Ga₂SO₂F₄(SO₄)₂ (#8) was studied in r2SCAN+rVV10, where its theoretical density equals 3.29 g/cc and its cohesive energy equals 4.31 eV per atom. Within r2SCAN, GdAu₆Cd (#225) is found to have a net spin moment of 0.0 μB per atom. Co₂TeO₆ (#149) was studied in r2SCAN+rVV10, where its ΔEf equals -1.2 eV per atom. Within r2SCAN+U, FeVO₃F (#9) is found to have a computed min. direct gap of 1.28 eV. MnO(OH) (#8) was studied in r2SCAN+U, where its maximum on-site magnetic moment equals 3.31 μ_B, its spontaneous magnetization equals 0.00 T and its min(E_non-FM) − EFM equals -31 meV per magnetic atom. Nd₂O₂(O₂) (#12) was studied in HSE06 (remark: 4f levels left out), where its computed electronic band gap equals 5.2 eV. Within r2SCAN with spin-orbit coupling, TaTl3Po4 (I-43m) is found to have a spin splitting at the top of the valence band with the r2SCAN meta-GGA of 5 meV, a CBM spin splitting (r2SCAN) of 168 meV, an αR (CBM, r2SCAN) of 1.76 eV Å, a fraction of the CBM spin texture along a single axis (r2SCAN) of 100 % and an overall uniaxial spin fraction at the conduction band minimum in r²SCAN of 33 %. SrI₂ (#62) was studied in r2SCAN+rVV10, where its ΔEf equals -1.9 eV per atom. Experimentally, SrI2 (Pbca) has a formation enthalpy of -562 kJ/mol (quoted from a thermochemical compilation). CoAlO₃ (#14) was studied in r2SCAN+U, where its net spin moment equals 0.0 μB per atom. CaMnSi₂O₆ (#5) was studied in r2SCAN+U, where its min(E_non-FM) − EFM equals -9.4 meV per magnetic atom. Within r2SCAN, Y₃Cu₄Si₄ (#71) is found to have a theoretical density of 5.71 g/cc, a cohesive energy of 4.91 eV per atom and a Fermi-level density of states of 0.197 per eV per atom. CsCl-type LaIn (Pm-3m) was studied in r2SCAN, where its ΔEf equals -0.6 eV per atom. Mn₃RuC (#115) was studied in r2SCAN, where its maximum on-site magnetic moment equals 2.80 μ_B, its spontaneous magnetization equals 0.00 T, its Fermi-level spin polarization magnitude equals 0.0 % and its min(E_non-FM) − EFM equals -191 meV per magnetic atom. Within r2SCAN+rVV10, As₄OS₃·H₂O (#1) is found to have a V/N of 20 A^3/atom. La3Zr2N5I2 (I4/mmm) was studied in r2SCAN, where its V/N equals 22 A^3/atom. KAuTe (#194) was studied in r2SCAN+rVV10, where its V/N equals 30 A^3/atom. In experiments on it, the volume is 30.36 Å³/atom (diffraction). Cs₄NbSbCl₁₂ (#123) was studied in r2SCAN+rVV10, where its theoretical density equals 3.55 g/cc, its energy relative to competing phases equals -11 meV atom⁻¹ and its cohesive energy equals 3.47 eV per atom. Ra₂PtUO₆ (#87) was studied in r2SCAN+rVV10, where its net spin moment equals 0.0 μB per atom. Within PBEsol, La₃S₄ (#220) is found to have a net spin moment of 0.0 μB per atom. Within r2SCAN, AgNbF7 (P1) is found to have a V/N of 14 A^3/atom. Within r2SCAN, Na₆Fe(SO₄)(OH)₆ (#146) (remark: the magnetic order is undecided) is found to have a net spin moment of 0.2 μB per atom. Within PBE, MnCrF₅ (#15) is found to have a V/N of 13 A^3/atom. Experiment gives it a volume of 13.26 Å³/atom (diffraction). LaAsTe (#62) was studied in r2SCAN, where its bulk elastic modulus equals 60 GPa. Within PBE, LiMnBi (#129) is found to have a theoretical density of 7.09 g/cc, an energy relative to competing phases of 135 meV atom⁻¹ and a cohesive energy of 2.80 eV per atom. InCrO₃ (#161) was studied in PBEsol, where its net spin moment equals 0.0 μB per atom. EuPt₂Cd₂ (#139) was studied in r2SCAN, where its theoretical density equals 11.62 g/cc, its energy relative to competing phases equals 20 meV atom⁻¹, its cohesive energy equals 3.81 eV per atom and its Fermi-level density of states equals 0.65 per eV per atom. Within r2SCAN+U+rVV10, Co2FeCl6 (Pnnm) is found to have a V/N of 20 A^3/atom. Sr2TeO5 (C2/m) was studied in PBE, where its V/N equals 14 A^3/atom. Li₂MnF₄ (#160) was studied in PBE, where its maximum on-site magnetic moment equals 4.12 μ_B, its spontaneous magnetization equals 0.00 T and its min(E_non-FM) − EFM equals -26 meV per magnetic atom. Within r2SCAN, NaPbVO₄ (#2) (treated as non-magnetic) is found to have a bulk elastic modulus of 31 GPa. Within r2SCAN+rVV10, NaLaS₂ (#164) is found to have a theoretical density of 3.69 g/cc and a cohesive energy of 4.98 eV per atom. TaCo₃ (#194) was studied in r2SCAN, where its shear modulus of elasticity equals 98 GPa and its modulus of elasticity in tension equals 261 GPa.